[r²SCAN] LaIr2Al2B (P4/mmm, No. 123): cell volume per atom = 16.8 Å^3/atom
[HSE06] Rb2AcBiS4 (P2/m, No. 10), at 4 GPa: cell volume per atom = 28.3 Å^3/atom
[r²SCAN] Cr2Mn (Cmcm, No. 63): cell volume per atom = 11.0 Å^3/atom
[r²SCAN] Fe7Mn (Im-3m): cell volume per atom = 12.1 Å^3/atom
[SevenNet-0+D3(BJ) (machine-learned potential)] Al3GaPAs2Sb (P1, No. 1): cell volume per atom = 23.3 Å^3/atom
[HSE06+D3(BJ)] HfZrSeTe3 (Cm, No. 8): cell volume per atom = 27.1 Å^3/atom
[r²SCAN] YScAu2Ge2 (P3m1), -0.8% biaxial strain in the (0001) plane: cell volume per atom = 19.6 Å^3/atom
[r²SCAN] CuMnAs (P4/nmm, No. 129), -1% biaxial strain in the (001) plane (remark: not the ground state; doubtful: it relaxed to a cell whose proportions differ from the given one's by over 8%): cell volume per atom = 15.1 Å^3/atom
[PBEsol] In2Ga5As6Sb (R3m, No. 160): cell volume per atom = 25.1 Å^3/atom
[PBEsol] YZr3N4 (Pm-3m): cell volume per atom = 12.3 Å^3/atom
[rev-vdW-DF2] hexagonal boron nitride, at 2 GPa: cell volume per atom = 8.5 Å^3/atom [observed: BN (P63/mmc) at ambient pressure: volume 9.04 Å³/atom (diffraction)]
[LDA] Mg2Zn2S3Se (P3m1), +2% uniaxial strain along [11-20]: cell volume per atom = 21.2 Å^3/atom
[BEEF-vdW] Y3TaSe7 (Cmcm): cell volume per atom = 27.2 Å^3/atom
[SevenNet-l3i5 (machine-learned potential)] ilmenite-type zinc metastannate (R-3, No. 148), +1.5% biaxial strain in the (0001) plane: cell volume per atom = 12.1 Å^3/atom
[PBEsol] Sn3Ge4C (P3m1, No. 156), at 6 GPa: cell volume per atom = 22.0 Å^3/atom
[SevenNet-l3i5+D3(BJ) (machine-learned potential)] HgGaAlTeS2Se (P1): cell volume per atom = 25.5 Å^3/atom
[PBEsol] SrCaNI (P63mc, No. 186): cell volume per atom = 24.0 Å^3/atom
[SCAN+rVV10] W5Ru3 (Cmmm, No. 65): cell volume per atom = 14.9 Å^3/atom
[r²SCAN] Cd3Hg2Zn3S8 (P3m1, No. 156), at 1.5 GPa: cell volume per atom = 22.8 Å^3/atom
[r2SCAN+D3(BJ)+SOC] Cd4S3Te (Amm2, No. 38): cell volume per atom = 27.2 Å^3/atom
[HISS] TlScF6 (R-3): cell volume per atom = 17.7 Å^3/atom
[PBEsol+U] Mg4ZnSe5 (I-4m2, No. 119): cell volume per atom = 25.3 Å^3/atom
[ωB97X] AgGaGeSe4 (I-4, No. 82): cell volume per atom = 26.2 Å^3/atom
[vdW-DF-C09] Ba3Y4O9 (R3, No. 146) (remark: doubtful): cell volume per atom = 16.8 Å^3/atom